DFT results

Formula & Symmetry & System & Theory & Remark & Result & experiment \\
\hline
lithium tantalate & R$\bar{3}$c & biaxially strained by +1.5% in the (0001) plane & r2SCAN & - & hole mass (harmonic mean over directions) 1.780 m_e; energy relative to the unstrained cell 3.955 meV/atom; mean in-plane stress, positive in tension 4.335 GPa & - \\
Pb$_3$S$_2$Se & I4/mmm & biaxially strained by +1% in the (001) plane & LDA & without LO-TO splitting & top optical phonon 194 cm⁻¹ & - \\
wurtzite GaAs & P63mc & - & PBE & - & shear modulus (Hill average) 38.65 GPa; Young's modulus (Hill average) 95.70 GPa; energy relative to the zinc blende structure 11.69 meV/atom; Poisson's ratio (Hill average) 0.238; Vickers hardness (empirical estimate) 5.836 GPa; longitudinal speed of sound in a polycrystal 4.739 km/s & GaAs (F-43m): Young's modulus 116 GPa, Poisson's ratio 0.24, Vickers hardness 6.8 GPa (load 0.5 N, 295 K), longitudinal speed of sound 5.24 km/s; GaAs (phase not stated): shear modulus 46.6 GPa (isotropic average) \\
Na3PaF8 & I4/mmm & -1.2% uniaxial strain along [001] & r²SCANh & - & calculated band gap 6.10 eV & - \\
InGa$_3$As$_4$ & Cc & - & SevenNet-0+D3(BJ) (machine-learned potential) & - & energy of formation -0.26 eV per atom & - \\
CuAu-ordered GaAlN$_2$ & - & - & RPBE & - & calculated smallest direct gap 2.696 eV & - \\
NbSSe & P-6m2 & -1.5% biaxial strain in the (0001) plane & PBE+D3(BJ) & - & energy relative to the unstrained cell 6.191 meV/atom; mean in-plane stress, positive in tension -3.224 GPa & - \\
AsSb$_3$Se$_2$Te$_4$ & R3m & - & PET-OMat-S+D3(BJ) (machine-learned potential) & - & volume 29.0 Å³ per atom & - \\
LiTiTe2 & P-3m1 & - & PBEsol & - & net moment 0.10 μB per atom & - \\
InN & F-43m & - & rSCAN & doubtful: it includes the strain energy of another functional's geometry & energy relative to the wurtzite structure 12.82 meV/atom & - \\
CrHfN$_2$ & P4/mmm & - & PBE & - & bulk modulus 239 GPa & - \\
Sc$_3$Ga$_2$N$_5$ & C2/m & - & PBEsol & - & mean electron mass 0.37 electron masses & - \\
AlB2N3 & Cmc21 & - & HSE06+D3(BJ) & - & calculated smallest direct gap 5.779 eV & - \\
Zr2TiNiSi4 & Pm & - & LDA & - & density of states within about 0.2 eV of the Fermi level 0.511 states/eV per atom & - \\
2H-tungsten diselenide & P6$_3$/mmc & P = 0.5 GPa & PBEsol0 & - & calculated band gap 1.93 eV & WSe2 (P63/mmc) at ambient pressure: band gap 1.22 eV (indirect) \\
SrCaZrTiO$_6$ & P$\bar{4}$2c & under uniaxial strain of -1% in the [001] direction & LDA & - & hole mass (harmonic mean over directions) 1.155 m_e; energy relative to the unstrained cell 1.369 meV/atom; uniaxial stress, positive in tension -3.511 GPa & - \\
Mo$_4$S$_5$Se$_3$ & Pm & ordering with Pm symmetry, 25% of pairs unlike & PBE+D3(BJ) & - & energy relative to the Pm order with 50% unlike pairs 4.168 meV/atom & - \\
Fe$_6$GaBi & P$\bar{6}$m2 & ferromagnetic configuration & PBEsol & - & net moment 1.66 μB per atom & - \\
TaPtSe4 & C2/c & +1.5% uniaxial strain along [010], other dimensions held & optB88-vdW & - & density of states within about 0.4 eV of the Fermi level 0.503 states/eV per atom & - \\
CdZnS2 & P-4m2 & +1% biaxial strain in the (110) plane, other dimensions held & PBE & - & lowest optical phonon at the zone centre (negative if imaginary) 69.52 cm⁻¹ & - \\
RhCu$_2$ & I4/mmm & - & PET-OMat-S (machine-learned potential) & - & energy of formation 0.07 eV per atom & - \\
Sc$_2$InAl$_2$N$_5$ & I4/mmm & under uniaxial strain of -2% in the [001] direction & PBEsol & - & hole mass (harmonic mean over directions) 0.339 m_e; energy relative to the unstrained cell 4.218 meV/atom; uniaxial stress, positive in tension -6.517 GPa & - \\
KNbO3 & Pm-3m & +3% biaxial strain in the (001) plane & PBE & without LO-TO splitting & top optical phonon 463 cm⁻¹ & unstrained KNbO3 (cubic, Pm-3m): highest zone-centre phonon 826 cm⁻¹ (710 K, LO3 mode, IR reflectance) \\
HgZnS$_2$ & P6$_3$mc & under uniaxial strain of +0.75% in the [1$\bar{1}$00] direction & PBE & - & mean electron mass 0.06 electron masses & - \\
Mn$_2$FeCo & Pmm2 & under uniaxial strain of -1% in the [001] direction & PBE & doubtful & longest distance from Mn to its first shell of neighbours 2.498 Å; mean transverse strain 0.245 % & - \\
Sc2AlGaP4 & P4/mmm & - & PBE & - & density of states within about 0.2 eV of the Fermi level 0.270 states/eV per atom & - \\
Mo4Co2C & Fd-3m & - & PBE & - & largest spin moment on one atom 0.360 μB & - \\
sodium hexafluoroindate & Fm$\bar{3}$m & - & HSE06@PBE & - & calculated band gap 6.97 eV & - \\
In$_3$AlSbAs$_3$ & P3m1 & - & PET-MAD-S 1.6 (machine-learned potential) & - & energy of formation -0.33 eV per atom & - \\
GdMn$_2$Ge$_2$ & I4/mmm & - & PBE & - & density of states within about 0.2 eV of the Fermi level 0.640 states/eV per atom; spin polarisation near the Fermi level -31.46 %; largest spin moment on one atom 6.744 μB & ordered moment 7 μB (polycrystal, for Gd, 5 K, hot-neutron powder diffraction) \\
beta-magnesium silicide & - & - & PBEsol & - & lowest optical phonon at the zone centre (negative if imaginary) 259.8 cm⁻¹ & - \\
PbHg$_2$ZnTe$_4$ & P1 & - & PBEsol & - & energy relative to the Pmm2 order -16.71 meV/atom & - \\